Calculations on HfS$_{3}$ in P2$_{1}$/m, no. 11 (+3% [100] uniaxial strain) with r2SCAN+D3(BJ) yield an average volume per atom of 21 Å^3/atom. With DFT (PBEsol), we obtain for YAgSSe in P21 an electron effective mass of 0.39 m_e. With r2SCAN+rVV10, we obtain for K2MnCl4Br2 in I4/mmm a computed band gap E$_{g}$ of 0.8 eV. With r2SCAN+SOC, we obtain for Ge$_{2}$Mg$_{4}$PtZn in P-6m2, no. 187 an average volume per atom of 18 Å^3/atom. Calculations on quaternary Heusler CoCrFeGa with DFT (r2SCAN) (remark: doubtful: the cells may be in different spin or electronic states, so their differences needn't come from the stated change) yield an electronic density of states near the Fermi level (within about 0.2 eV) of 0.583 states/eV per atom, a mean Fermi velocity ⟨v$_{F}$⟩ of 3.228 10⁵ m/s, a spin polarization P close to the Fermi level of -25.36 % and a highest spin magnetic moment among all atomic sites of 3.135 Bohr magnetons. With DFT (r2SCAN), we obtain for Ge$_{2}$Ni$_{3}$Sn in P6/mmm, no. 191 (remark: without LO-TO splitting) a highest-frequency Γ mode without LO–TO splitting of 288 cm^-1. With DFT (PBEsol), we obtain for B5N3Sb2 in Imm2 an electronic density of states near the Fermi level (within about 0.2 eV) of 0.151 states/eV per atom, a G$_{VRH}$ of 59.64 GPa, an E$_{VRH}$ of 145.1 GPa, a ν (Hill average) of 0.216, a longitudinal sound velocity v$_{l}$ (polycrystalline) of 5.578 km s⁻¹ and an isotropic aggregate V$_{S}$ of 3.357 km s⁻¹. Calculations on Ca$_{2}$GaPt$_{2}$ in Immm, no. 71 (in the unit cell of Ca$_{2}$Pt$_{2}$Sn) with AM05 yield a computed band gap E$_{g}$ of 0.0 eV. With DFT (r2SCAN), we obtain for Br$_{2}$Cs$_{2}$K$_{2}$O in I4/mmm, no. 139 a formation enthalpy of -1.7 eV/atom. Calculations on AlTiW in I4mm, no. 107 with DFT (PBEsol) (remark: without LO-TO splitting) yield a highest-frequency Γ mode without LO–TO splitting of 341 cm^-1. With hybrid DFT (HSE06), we obtain for NbVAl6 in P4/mmm a C33 of 290.5 GPa, a C44 of 113.7 GPa, a ν (Hill average) of 0.171, a longitudinal sound velocity v$_{l}$ (polycrystalline) of 8.238 km s⁻¹, an isotropic aggregate V$_{S}$ of 5.191 km s⁻¹ and a Debye temperature from elastic constants of 688.7 K. Calculations on AsKS$_{2}$ in P-3m1, no. 164 with PET-OMat-S+D3(BJ) (machine-learned potential) (remark: without LO-TO splitting) yield a highest-frequency Γ mode without LO–TO splitting of 286 cm^-1. With DFT (PBEsol), we obtain for BaO$_{9}$Sr$_{2}$Tl$_{4}$ in R32, no. 155 an average volume per atom of 16 Å^3/atom. Calculations on CdS$_{5}$Se$_{3}$Zn$_{7}$ in P3m1, no. 156 with AM05 yield a hole effective mass (harmonic mean over directions) of 0.451 m_e. Experimentally, unstrained Hf3N4 (I-43d) has a band gap of 2.05 eV (soft X-ray absorption and emission spectroscopy). With rSCAN, we obtain for Hf$_{3}$N$_{4}$ in C2/m, no. 12 (ε$_{biax}$ = -0.75% in the (001) plane) a computed minimum direct energy gap of 1.324 eV. With DFT-LDA, we obtain for InGa2Al3Se3S3 in P31m a hole effective mass (harmonic mean over directions) of 0.389 m_e, a GaAlSeS–InAlSeS mixing energy (P3m1 endmembers as reference) of 1.367 meV per atom, a G$_{VRH}$ of 20.32 GPa, an E$_{VRH}$ of 51.37 GPa, a maximum zone-centre vibrational frequency of the computational cell of 427.1 cm^-1 and a ν (Hill average) of 0.264. With DFT (r2SCAN), we obtain for MgGaAlO4 in Imma (on the lattice of MgInAlO4) a lowest Γ-point phonon frequency excluding acoustic modes (imaginary reported as negative) of 141.8 cm^-1. With DFT (r2SCAN), we obtain for AlAuNb in P-6m2, no. 187 a lowest Γ-point phonon frequency excluding acoustic modes (imaginary reported as negative) of 86.64 cm^-1, an ab-plane electron-phonon resistivity at 300 K of 63.85 μΩ·cm, a phonon-limited resistivity along the c axis at 300 K of 91.01 μΩ·cm, an e-ph coupling constant of 0.566 and a mean free path l$_{e}$ of conduction electrons at 300 K of 2.709 nm. Calculations on TiIrGe in F-43m with RPA@r2SCAN yield a formation enthalpy of -0.6 eV/atom. With PET-MAD-S 1.6+D3(BJ) (machine-learned potential), we obtain for Ba$_{2}$MoO$_{6}$Sr in Fm-3m, no. 225 (remark: without LO-TO splitting) a highest-frequency Γ mode without LO–TO splitting of 949 cm^-1. Calculations on CsAuCdSe2 in Cmme with SevenNet-0 (machine-learned potential) yield a formation enthalpy of -0.7 eV/atom. Calculations on BeSTe$_{3}$Zn$_{3}$ in R3m, no. 160 with HISS yield a computed minimum direct energy gap of 1.975 eV and a hole effective mass (harmonic mean over directions) of 0.285 m_e. Calculations on As$_{2}$Bi$_{2}$CdHg in Pm, no. 6 with DFT (PBEsol) yield an average volume per atom of 26 Å^3/atom. With PET-OMat-S (machine-learned potential), we obtain for SrPdAuGe2 in F222 a maximum zone-centre vibrational frequency of the computational cell of 186.9 cm^-1. With r2SCAN+D3(BJ), we obtain for Li$_{7}$O$_{6}$Ta in R3, no. 146 a mean high-frequency relative permittivity of 3.236, a static refractive index n(0) averaged over directions of 1.799 and a linear birefringence (e-ray index minus o-ray index) of 0.039. With hybrid DFT (HSE06), we obtain for La$_{4}$S$_{4}$SeTe in C2/m, no. 12 (remark: doubtful: it includes the strain energy of another functional's geometry) a La$_{2}$S$_{2}$Te–La$_{2}$S$_{2}$Se mixing energy (Immm endmembers as reference) of 9.71 meV per atom. With DFT (r2SCAN), we obtain for Ag$_{5}$Pt in Cmmm, no. 65 a formation enthalpy of 0.0 eV/atom. With Stillinger-Weber (force field), we obtain for Hg$_{3}$SeTe$_{3}$Zn in R3m, no. 160 a compression modulus of 47 GPa. With DFT (r2SCAN), we obtain for GaN$_{6}$Sc$_{4}$Y in P-3m1, no. 164 an average volume per atom of 12 Å^3/atom. Calculations on AgPdS$_{4}$V$_{2}$ in P-3m1, no. 164 with PBEsol+DMFT yield a largest persistent d-electron local moment in the paramagnet of 0.220 Bohr magnetons, a maximum equal-time d-shell moment of 1.816 Bohr magnetons and a mass enhancement m*/m of 1.330. With DFT (PBEsol), we obtain for NiTa in P4/nmm, no. 129 a compression modulus of 230 GPa. With vdW-DF2, we obtain for Cu$_{3}$Mg$_{2}$Zn$_{3}$ in Amm2, no. 38 (remark: doubtful: this method may have relaxed the cell to another structure than the given one) an average volume per atom of 16 Å^3/atom.